Calculated properties

RPBE run on cubic spinel cadmium indate, ε_biax = -2% in the (110) plane finished: ΔE vs. the undeformed cell = 7.082 meV/atom, average in-plane stress (tensile positive) = -3.784 GPa
MACE-MPA-0 (machine-learned potential) run on orthorhombic BaF2 (Pnma) finished: cell volume per atom = 19 A^3/atom [experiment: BaF2 (Fm-3m): volume 19.86 Å³/atom (diffraction)]
PET-MAD-S 1.6 (machine-learned potential) run on Nb5MoC3P3 (P3m1) finished: Voigt–Reuss–Hill shear modulus = 109.4 GPa, VRH-averaged elastic modulus E = 283.2 GPa, C11 = 352.6 GPa, C12 = 127.3 GPa, C13 = 181.8 GPa, C33 = 395.1 GPa
DFT-LDA run on MnFePtNi (Pmmm), +2.4% biaxial strain in (001), no Poisson relaxation finished: DOS near EF (about ±0.4 eV) = 1.084 states/eV per atom, maximum local spin moment = 2.890 μB, ΔE vs. the undeformed cell = 18.89 meV/atom, average in-plane stress (tensile positive) = 10.25 GPa
PET-MAD-S 1.6 (machine-learned potential) run on In5AlP6 (P3m1) finished: C44 = 27.13 GPa, polycrystalline Poisson's ratio ν (Hill average) = 0.292, estimated Vickers hardness (empirical correlation) = 4.918 GPa, aggregate compressional wave velocity VP = 5.027 km/s, transverse acoustic velocity vT in polycrystalline form = 2.725 km/s, Debye temperature from elastic wave velocities = 310.3 K
r2SCAN meta-GGA run on pyrophanite (manganese(II) titanate) (R-3) finished: calculated smallest direct gap = 1.986 eV
LDA+U run on sulvanite-type copper tantalum selenide (P-43m) finished: hole effective mass (harmonic mean over directions) = 0.545 m_0
DFT (PBEsol) run on HfTi3O8 (P-4m2) (remark: without LO-TO splitting) finished: maximum zone-center phonon frequency (no LO-TO splitting) = 731 cm-1
PET-MAD-S 1.6 (machine-learned potential) run on lanthanum aluminum oxide (I4/mcm), uniaxial strain ∥ [001]: +1% finished: ΔE vs. the undeformed cell = 0.807 meV/atom, longitudinal stress in uniaxial tension (+) or compression (−) = 2.364 GPa
r2SCAN meta-GGA run on karelianite (vanadium trioxide), ε_biax = -1% in the (10-10) plane (remark: doubtful: the cells may be in different spin or electronic states, so their differences needn't come from the stated change) finished: total magnetic moment per atom = 0.5 μB/atom
SCAN run on Ga2SeS (R3m) finished: calculated band gap = 1.4 eV
DFT (PBEsol) run on Hg2AsCl (R3m) finished: DOS near EF (about ±0.2 eV) = 0.166 states/eV per atom
PET-MAD-S 1.6 (machine-learned potential) run on V2CoNiSi8 (R3m), ε_biax = -1% in the (0001) plane finished: cell volume per atom = 14 A^3/atom
PET-OMat-S (machine-learned potential) run on Ti3W3Al2C4 (P3m1) (remark: without LO-TO splitting) finished: maximum zone-center phonon frequency (no LO-TO splitting) = 656 cm-1
r2SCAN meta-GGA run on ilmenite cobalt metastannate (R-3), lattice parameters set to MnSnO3 values finished: average nearest-neighbor distance ⟨dNN⟩ = 2.074 Å, mean bond length between the Co site and its 6 nearest neighbours = 2.199 Å
DFT (PBEsol) run on HfZrSi2O8 (I-4m2), ε_biax = +0.5% in the (110) plane finished: calculated smallest direct gap = 4.802 eV
DFT (PBE) run on Hf2ZrTiO8 (P-42m) finished: lattice parameter a = 5.079 Å, c = 5.092 Å, mass per unit volume = 7.890 g/cm3, average nearest-neighbor distance ⟨dNN⟩ = 2.005 Å
r2SCAN+D3(BJ) run on In4Se3S (P3m1) finished: enthalpy of formation = -0.7 eV atom⁻¹
PBE+D3(BJ) run on AlB3P4 (P-6m2) finished: mass per unit volume = 2.156 g/cm3, average nearest-neighbor distance ⟨dNN⟩ = 1.983 Å, lattice parameter a = 3.434 Å, c = 13.82 Å, mean bond length between the P site and its 3 nearest neighbours = 1.983 Å
PET-OMat-S+D3(BJ) (machine-learned potential) run on SnSiSSe3, two-dimensional crystal, lattice parameters set to SnGeSSe3 values (remark: without LO-TO splitting) finished: maximum zone-center phonon frequency (no LO-TO splitting) = 409 cm-1
DFT (PBE) run on GaScO3 (R3m) finished: enthalpy of formation = -2.4 eV atom⁻¹
DFT (PBEsol) run on Au2O3 (Fdd2), at 4 GPa finished: cell volume per atom = 13 A^3/atom [experiment: Au2O3 (Fdd2) at ambient pressure: volume 12.95 Å³/atom (diffraction)]
GW (G₀W₀@PBE) run on AsF5 (I4/m), -0.5% biaxial strain in the (001) plane finished: calculated smallest direct gap = 7.855 eV
r2SCAN meta-GGA run on HgMg3S2Se2 (P3m1), -3% biaxial strain in the (11-20) plane finished: lattice strain Δd/d0 of the (11-20) planes = 3.479 %